orthorhombic PbLi2SSe2 (space group Cmc21) was studied in optB88-vdW, where its volume equals 26.0 Å³/atom.
Within DFT (PBEsol), orthorhombic BiCu2Hg (space group Pmmn) is found to have a volume of 19.2 Å³/atom.
trigonal PtZrHfS6 (space group P3m1) was studied in HSE06+D3(BJ), where its volume equals 19.9 Å³/atom.
Within MACE-MPA-0+D3(BJ) (machine-learned potential), rhombohedral Zn2Be3S5 (space group R3m) is found to have a volume of 16.1 Å³/atom.
As measured, unstrained ScAuGe (P63mc) has a volume of 18.34 Å³/atom (diffraction). ScAuGe (space group P63mc) (+1% uniaxial strain along [11-20]) was studied in DFT (PBEsol), where its volume equals 18.3 Å³/atom.
Within SG4, trigonal In4NP3 (space group P3m1) is found to have a volume of 22.7 Å³/atom.
B1 radium selenide was studied in PET-MAD-S 1.6+D3(BJ) (machine-learned potential), where its volume equals 40.0 Å³/atom.
Within r²SCAN-L, tetragonal MgRbH2F (space group P4/mmm) is found to have a volume of 13.4 Å³/atom.
In experiments on AlPO4 (P3221), the volume is 12.88 Å³/atom (298 K, diffraction). orthorhombic aluminum phosphate (space group Cmmm) was studied in HSE06 hybrid DFT, where its volume equals 8.0 Å³/atom.
In the lab, MnGa2Se4 (I-4) shows a volume of 24.76 Å³/atom (diffraction). tetragonal manganese gallium selenide (space group I-4) was studied in DFT (PBEsol), where its volume equals 24.1 Å³/atom.
Within HSE06 hybrid DFT, β-ZrBaP2O8 is found to have a volume of 15.3 Å³/atom.
orthorhombic Al5GaAs6 (space group C222) was studied in DFT (PBEsol), where its volume equals 22.9 Å³/atom.
tetragonal Sn2CGe (space group I-42d) was studied in DFT (PBEsol), where its volume equals 21.3 Å³/atom.
tetragonal PtRh2ScB (space group P4/mmm) was studied in WC, where its volume equals 14.0 Å³/atom.
Within mBEEF, cubic InCu7 (space group Fm-3m) is found to have a volume of 12.6 Å³/atom.
Hg2Ge2Bi3As (space group C2) was studied in r2SCAN meta-GGA, where its volume equals 31.7 Å³/atom.
Within BEEF-vdW, tetragonal CoLaP (space group I41md) is found to have a volume of 19.0 Å³/atom.
cubic Ba3GeO5 (space group P-43m) was studied in SevenNet-l3i5 (machine-learned potential), where its volume equals 20.0 Å³/atom.
Ba2SrCaSe4 (space group P2/m) was studied in DFT (PBEsol), where its volume equals 31.2 Å³/atom.
orthorhombic PdNi3V2 (space group Pmm2) was studied in SevenNet-0 (machine-learned potential), where its volume equals 12.1 Å³/atom.
Within DFT (PBEsol), trigonal TaCsTeO6 (space group P312) is found to have a volume of 18.1 Å³/atom.
trigonal Al2InNAs2 (space group P3m1) (-0.5% biaxial strain in the (0001) plane) was studied in r2SCAN meta-GGA, where its volume equals 20.0 Å³/atom.
Cs2LiLuCl6 (space group Fm-3m) was studied in r2SCAN meta-GGA, where its volume equals 28.2 Å³/atom.
ZrMoCN (space group P-6) was studied in DFT (PBEsol), where its volume equals 11.9 Å³/atom.
When RhTi (P4/mmm) is measured, the volume is 14.60 Å³/atom (diffraction). Within r²SCAN+SOC, orthorhombic RhTi (space group Cmcm) is found to have a volume of 14.7 Å³/atom.
Within PET-OMAD-S (machine-learned potential), TiHfN2 (space group R-3m) is found to have a volume of 10.4 Å³/atom.
Within PET-MAD-S 1.6 (machine-learned potential), tetragonal Ga2Y4N (space group I4/mmm) is found to have a volume of 23.4 Å³/atom.
Within PET-OMAD-S (machine-learned potential), tetragonal ZnPt2Y (space group I4/mmm) is found to have a volume of 17.0 Å³/atom.
Within PET-MAD-S 1.6 (machine-learned potential), LN-type zinc metastannate is found to have a volume of 11.3 Å³/atom.
orthorhombic ZrSc2N3 (space group Immm) (-1% uniaxial strain along [010]) was studied in HSE06 hybrid DFT, where its volume equals 11.4 Å³/atom.
Within MACE-MPA-0+D3(BJ) (machine-learned potential), monoclinic TiHf2Se4S2 (space group C2/m) is found to have a volume of 22.1 Å³/atom.
Experiment gives KAgO (I-4m2) a volume of 22.20 Å³/atom (diffraction). KAgO (space group P4/nmm) was studied in SevenNet-l3i5 (machine-learned potential), where its volume equals 18.1 Å³/atom.